| Compound | Symmetry | Case | Functional | Remark | Result | measured |
|---|---|---|---|---|---|---|
| rhombohedral O6Si3Sn | R-3m | - | r2SCAN | - | cell volume per atom 11.5 Å³/atom | - |
| rhombohedral Cl6Na2PbSn | R3 | - | r2SCAN+SOC | - | cell volume per atom 28.9 Å³/atom | - |
| cubic CsF6Rb2Rh | Fm-3m | - | PET-OMat-S+D3(BJ) (machine-learned potential) | without LO-TO splitting | highest-frequency Γ mode without LO–TO splitting 534 1/cm | - |
| triclinic IrSnTe4 | P-1 | - | HSE06 | - | calculated band gap Eg 0.00 eV | - |
| BaSr2Y | P4/mmm | - | MACE-MPA-0 (machine-learned potential) | - | min. optical phonon freq. at Γ (imag. as negative) 47.87 1/cm | - |
| trigonal AgAu2CaZn2 | P-3m1 | -1% biaxial strain in the (0001) plane | HSE06 | doubtful | strain energy per atom 2.010 meV per atom | - |
| trigonal HgMgSe4Zn2 | P3m1 | - | WC | - | calculated band gap Eg 0.30 eV | - |
| Cu2GaAlSe4 | I-42m | - | r2SCAN+D4+SOC | - | cell volume per atom 21.4 Å³/atom | - |
| chalcopyrite N2SiZn | - | +2% biaxial strain in the (110) plane | PBEsol | - | min. optical phonon freq. at Γ (imag. as negative) 170.9 1/cm | - |
| Ti | P6/mmm | -1.2% uniaxial strain along [1-100] | HSE06 | - | mean magnitude of the group velocity on the Fermi surface 2.210 10⁵ m/s; strain energy per atom 1.507 meV per atom; uniaxial stress σ (positive in tension) -2.249 GPa | - |
| rock-salt PbSe | Fm-3m | -1.2% uniaxial strain along [111] | PET-OMAD-S (machine-learned potential) | - | strain energy per atom 0.353 meV per atom; uniaxial stress σ (positive in tension) -0.325 GPa | - |
| cubic PZn7 | Fm-3m | on the lattice of Cu7P | LDA (VWN) | - | calculated band gap Eg 0.00 eV | - |
| Li2AcBSe4 | I-42m | - | r2SCAN | - | mass density 5.382 g/cm³; average distance from each atom to its closest neighbor 2.348 angstrom; unit-cell parameter a 6.698 angstrom; c-axis length 7.808 angstrom; mean nearest-neighbor distance dNN(Se) 2.081 angstrom | - |
| orthorhombic CaCdSe4Zn2 | Pmm2 | - | PBEsol | - | hole effective mass (harmonic mean over directions) 0.762 mₑ | - |
| tetragonal Cl4Fr2INbSe | I4mm | - | PBEsol | - | elastic-constant Debye temperature TD 105.9 K; hole effective mass (harmonic mean over directions) 0.932 mₑ | - |
| hexagonal HfNSbZr | P-6m2 | - | r2SCAN | - | phonon-limited basal-plane resistivity at 300 K 32.29 uOhm cm; phonon-limited electrical resistivity ρc at 300 K 26.82 uOhm cm; total EPC strength λ 0.460; electron mean free path λ (300 K) 6.386 nm | - |
| R-Nb2O5 | C2/m | -1% uniaxial strain along [001] | PBEsol | - | calculated Eg (direct) 2.851 eV | unstrained Nb2O5 (orthorhombic T-phase, Pbam): band gap = 3.42 eV (powder, UV-vis spectroscopy) |
| rhombohedral O6PbRuSc2 | R3 | +1% biaxial strain in the (0001) plane | r2SCAN+rVV10 | - | magnetic moment per atom 0.20 μB per atom | - |
| HfW2O8 | P-3m1 | - | PET-OMat-S+D3(BJ) (machine-learned potential) | - | cell volume per atom 17.0 Å³/atom | - |
| GaAlB2N4 | Pm | +1.5% biaxial strain in the (010) plane | LDA | - | cell volume per atom 8.2 Å³/atom | - |
| trigonal As2B5InP4 | P3m1 | - | r2SCAN | - | electronic density of states near the Fermi level (within about 0.4 eV) 0.138 states/eV per atom | - |
| Mg2CdZn2Te5 | Imm2 | - | PBEsol | - | bulk modulus B 42 GPa | - |
| BaCaAu2 | P4/mmm | - | PBEsol | - | intrinsic resistivity at 300 K 21.9 uOhm cm | - |
| trigonal C2Nb2TaW | P3m1 | - | PET-OMAD-S (machine-learned potential) | - | min. optical phonon freq. at Γ (imag. as negative) 47.45 1/cm | - |